{"compound": "Hf₂CaO₅", "space_group": "No. 63", "method": "LDA", "remark": "doubtful", "hole mass (harmonic mean over directions) [m_e]": 1.473}
{"compound": "ordered GaTe₀.₅Se₀.₂₅S₀.₂₅", "space_group": "No. 156", "method": "MACE-MPA-0+D3(BJ) (machine-learned potential)", "elastic constant C44 [GPa]": 12.08}
{"compound": "Si₂GeC", "space_group": "No. 1", "method": "PBE", "calculated band gap [eV]": 0.0}
{"compound": "β-quartz germanium dioxide", "lab value": "GeO2 (P42/mnm): volume 9.23 Å³/atom (diffraction)", "method": "PBE+D3(BJ)", "volume [Å³/atom]": 17}
{"compound": "S (sulfur)", "space_group": "No. 152", "method": "r2SCAN", "remark": "doubtful: it includes the strain energy of another functional's geometry", "energy relative to the P3221 structure [meV/atom]": 0.02}
{"compound": "TiNb₃Ta₂C₆", "space_group": "No. 6", "system": "-3.6% [010] uniaxial strain", "method": "PET-OMat-S (machine-learned potential)", "volume [Å³/atom]": 11}
{"compound": "orthorhombic MgSiN2", "space_group": "Pna21", "system": "+1% biaxial strain in the (010) plane", "method": "PBEsol", "mean electron mass [m_e]": 0.35}
{"compound": "MoVTi₂N₂", "space_group": "No. 44", "system": "+1% [010] uniaxial strain", "method": "r2SCAN", "longest distance from Ti to its first shell of neighbours [Å]": 2.148, "mean transverse strain [%]": -0.297}
{"compound": "inverse Heusler RuMn₂Si", "method": "r2SCAN", "remark": "doubtful", "volume [Å³/atom]": 13}
{"compound": "GaB₂P₃", "space_group": "No. 36", "system": "+2.4% (100) biaxial strain, out-of-plane dimension fixed", "method": "PBE+D3(BJ)", "energy relative to the unstrained cell [meV/atom]": 16.89, "mean in-plane stress, positive in tension [GPa]": 7.449}
{"compound": "ScGe₂SbSe₅", "space_group": "No. 156", "method": "r2SCANh", "calculated smallest direct gap [eV]": 1.183}
{"compound": "Pb₂Li₇", "space_group": "No. 65", "system": "-0.75% [100] uniaxial strain", "lab value": "unstrained Pb2Li7 (P-3m1): volume 18.66 Å³/atom (diffraction)", "method": "PBE", "volume [Å³/atom]": 19}
{"compound": "Co₄Li₃O₄F₃", "space_group": "No. 139", "system": "biaxially strained by -1% in the (001) plane", "method": "PBE", "volume [Å³/atom]": 9}
{"compound": "hcp Sn", "space_group": "P63/mmc", "system": "at 1.5 GPa", "method": "PBE", "lowest optical phonon at the zone centre (negative if imaginary) [cm⁻¹]": 34.24}
{"compound": "BiSbSe₃", "space_group": "No. 71", "method": "PBEsol+D3(BJ)", "density of states within about 0.2 eV of the Fermi level [states/eV per atom]": 0.496}
{"compound": "AlFeF₅", "space_group": "No. 71", "lab value": "volume 11.71 Å³/atom (diffraction)", "method": "PBEsol", "volume [Å³/atom]": 12}